DFT results

r²SCAN gives Rh₂Ge₃O₁₀ (C2/m, monoclinic) a magnetic moment of 0.00 μB/atom. VASP (PBEsol) predicts that MoTe₂:Sb ([Sb] = 10^18 cm⁻³, growth temperature 650 °C, anion share 0.3) (remark: in holes, at the solubility limit) has a log10 of the doping limit in cm⁻³ of 18.45. HSE06 gives TiO(SeO4) (P4/n) a calculated energy band gap of 4.51 eV. VASP (RPBE) gives Pt₃Au/Pt(111) at 350 °C and 100 Pa (remark: counted from water less hydrogen) an energy of oxygen in the adsorbed state of 1.22 eV. vdW-DF-cx gives SrGeCl4 (P2/c) an E_f of -1.79 eV per atom. Measurements on Hg3Te2Br2 (I213) find a density of 7.59 g/cm³ (cubic, calculated from X-ray cell). r²SCAN+rVV10 predicts that Hg₃Te₂Br₂ (I2₁3, cubic) has a D_calc of 7.69 g/cm3, an energy above the convex hull of competing phases of -57 meV/atom and a crystal binding energy relative to isolated atoms of 1.87 eV per atom. Our DFT code (PBEsol) predicts that the (001)-oriented silicon surface with 4 N and 2 H as extra atoms (structure no. 855571) has a relative energy (starting structure = 0) of -4.15 eV. RPBE gives the (001) surface of AcPdBiSb (P4/nmm) a RPBE adsorption energy of C of 3.94 eV, a CH₃ adsorption energy (RPBE) of 0.85 eV and a ΔE(*C) − ΔE(*CH₃) (GGA-RPBE) of 3.09 eV. r²SCAN+rVV10 predicts that Lu₃InSe₆ (0001) (R3̄, rhombohedral) has a γ_surf of 0.22 J/m2. r²SCAN predicts that NaAlSe₂ (I4/mcm, tetragonal) has a magnetic moment of 0.00 μB/atom. r²SCAN+rVV10 predicts that rubidium germanium chloride (R3m, rhombohedral) has an E_f of -1.53 eV per atom. r²SCAN+rVV10 predicts that lithium monoboride (R3̄m, rhombohedral) has an E_f of -0.19 eV per atom. r²SCAN+rVV10 gives Ac₂Pd₂Hg (Pmmn, orthorhombic) a D_calc of 10.72 g/cm3, an energy above the convex hull of competing phases of 39 meV/atom, a crystal binding energy relative to isolated atoms of 4.23 eV per atom and an electronic DOS g(EF) of 0.67 per eV per atom. Experiment gives Lu2O2S (P-3m1) a band gap of 4.48 eV (powder, diffuse reflectance). G₀W₀@r²SCAN predicts that Lu2O2S (P63/mmc) has a G0W0-corrected r2SCAN minimum direct band gap of 4.62 eV and a lowest direct bandgap relative to the fundamental bandgap (one-shot GW from r2SCAN) of 0.00 eV. r²SCAN predicts that MgSb₂O₄ (P4₂/mbc, tetragonal) has a magnetic moment of 0.00 μB/atom. PBEsol gives ZrSnSb (Pnma, orthorhombic) a magnetic moment of 0.00 μB/atom. r²SCAN+rVV10 predicts that SrLa₂Rh₃Si₃ (Pmmn, orthorhombic) has a magnetic moment of 0.00 μB/atom. r²SCAN+rVV10 predicts that RbLaPt4 (P-3m1) has a calculated energy band gap of 0.00 eV. r²SCAN+rVV10 predicts that polonium dioxide (331) (Fm3̄m, cubic) has a γ_surf of 0.78 J/m2. PBEsol gives Pt/Co3/Ag1 at −2.4% strain an elastic strain energy stored in the magnetic film and capping layer of 2.02 J/m2. r²SCAN predicts that RbKGeF₆ (F4̄3m, cubic) has a magnetic moment of 0.00 μB/atom. r²SCAN+rVV10 gives alpha-LiFeO2-type lithium indium oxide an electron effective mass of 0.31 mₑ. RPBE harmonic vibrations predicts that Ir(111)-supported Pd₃Sn with an applied strain of +1.2% at 150 °C has an adsorbate–substrate stretch frequency of on-top CO of 395 1/cm and a stretching frequency ν(C–O) for top-site CO of 2049 1/cm. PBEsol predicts that Rb2RaH4 (I-42d) has a D_calc of 4.43 g/cm3.